Simulation summary

* Hf-Rh-Cu compound Hf2RhCu3 in #99: PBEsol cell volume per atom 14.9 Å^3/atom
* Cd2SeTe in #59: SCAN (remark: doubtful: it includes the strain energy of another functional's geometry) formation energy per atom -0.41 eV atom⁻¹
* IrAlS (iridium aluminum sulfide) in #31: PBEsol (remark: without LO-TO splitting) maximum zone-center phonon frequency (no LO-TO splitting) 448 cm⁻¹
* molybdenum triselenide in #74: HSEsol near-Fermi-level density of states (DOS, window half-width ≈ 0.4 eV) 0.512 states/eV per atom, highest Γ-point phonon frequency of the simulation cell 289.7 cm⁻¹
* Hf2TiS5Se in #8, +4.5% [100] uniaxial strain, lateral dimensions fixed: HSE06+D3(BJ) softest optical mode frequency at q = 0 (negative if unstable) 51.12 cm⁻¹
* Rb4Pd2As3P in Pm: rev-vdW-DF2 calculated band-gap energy 0.71 eV
* Hf-Ir-Au compound Hf4IrAu in #123: r2SCAN (remark: without LO-TO splitting) maximum zone-center phonon frequency (no LO-TO splitting) 178 cm⁻¹
* SrCaTe6 (strontium calcium telluride) in #81: PBEsol calculated band-gap energy 0.48 eV
* WNbAs2P2 in #8: AM05 (remark: doubtful: it includes the strain energy of another functional's geometry) formation energy per atom -0.44 eV atom⁻¹
* La-Cu-Ga compound LaCuGa in #44: r2SCAN EPC constant λ 0.355, electronic mean free path at T = 300 K 5.371 nm
* TiRuW2N4 (titanium ruthenium tungsten nitride) in #25: PBEsol near-Fermi-level density of states (DOS, window half-width ≈ 0.2 eV) 0.478 states/eV per atom
* Au-Ni compound Au5Ni in #123: HISS near-Fermi-level density of states (DOS, window half-width ≈ 0.2 eV) 0.244 states/eV per atom, isotropic shear modulus μ (Hill approximation) 35.76 GPa, aggregate Young's modulus Y (VRH) 99.65 GPa, elastic constant C11 199.0 GPa, elastic constant C12 118.7 GPa, elastic constant C13 146.4 GPa
* TlHfS2Cl in #11, -3% uniaxial deformation along [010]: PBEsol elastic strain energy 6.384 meV/atom, uniaxial stress σ (positive in tension) -2.712 GPa
* Rh-Cu compound Rh2Cu3 in #166: PBEsol (remark: without LO-TO splitting) maximum zone-center phonon frequency (no LO-TO splitting) 364 cm⁻¹
* SrPbCu2O2Se2 in #156: r2SCAN+rVV10 formation energy per atom -1.10 eV atom⁻¹
* CdZn4Te5 in P3m1: PET-OMat-S (machine-learned potential) (remark: without LO-TO splitting) maximum zone-center phonon frequency (no LO-TO splitting) 187 cm⁻¹
* AlIn3N2PAs in #1, -3% uniaxial deformation along [001]: PBEsol softest optical mode frequency at q = 0 (negative if unstable) 74.68 cm⁻¹
* B2NP in #26, biaxially strained by -1.2% in the (100) plane: PET-OMAD-S (machine-learned potential) cell volume per atom 8.4 Å^3/atom
* Cd4Se3Te in #156: PET-MAD-S 1.6 (machine-learned potential) cell volume per atom 30.4 Å^3/atom
* ZrTi2SSe5 in #156: LDA (remark: doubtful: it includes the strain energy of another functional's geometry) formation energy per atom -1.25 eV atom⁻¹
* Pd3Rh in Pm-3m: HSE06 (remark: doubtful) ⟨v_F⟩ 3.049 10⁵ m/s
* Ba-In compound BaIn5 in #191: PET-OMat-S (machine-learned potential) bulk modulus 31 GPa
* Hf-Au compound HfAu4 in #87, -0.5% uniaxial deformation along [001]: PET-OMat-S (machine-learned potential) (remark: without LO-TO splitting) maximum zone-center phonon frequency (no LO-TO splitting) 130 cm⁻¹
* Mn3Co4Ge (manganese cobalt germanide) in #139, biaxially strained by +1.6% in the (100) plane: r2SCAN (remark: without LO-TO splitting) maximum zone-center phonon frequency (no LO-TO splitting) 302 cm⁻¹
* Sn2SSe3 in #2: r2SCAN+rVV10 (remark: doubtful) electron effective mass m* 0.34 m₀
* calcium peroxide in #15, biaxially strained by -4.5% in the (001) plane: PET-OMat-S (machine-learned potential) elastic strain energy 32.69 meV/atom, mean biaxial stress (tension positive) -9.613 GPa
* MgCuCd2Se4 (magnesium copper cadmium selenide) in #121: MACE-MPA-0 (machine-learned potential) cell volume per atom 27.4 Å^3/atom
* cesium zirconium chloride in #164, +1% uniaxial deformation along [1-100]: MS1 cell volume per atom 33.3 Å^3/atom [experiment: unstrained Cs2ZrCl6 (Fm-3m): volume = 31.31 Å³/atom (diffraction)]
* La-Sc-Cu compound LaScCu2 in #123: HSE06 calculated band-gap energy 0.00 eV
* CdZn3Se3Te in Cm, -1.5% uniaxial strain along [001]: MACE-MPA-0 (machine-learned potential) (remark: without LO-TO splitting) maximum zone-center phonon frequency (no LO-TO splitting) 186 cm⁻¹
* TiPdGe (titanium palladium germanide) in #189, +0.5% uniaxial deformation along [11-20]: r2SCAN softest optical mode frequency at q = 0 (negative if unstable) 80.55 cm⁻¹
* MgLu3O (magnesium lutetium oxide) in #221: HISS cell volume per atom 21.0 Å^3/atom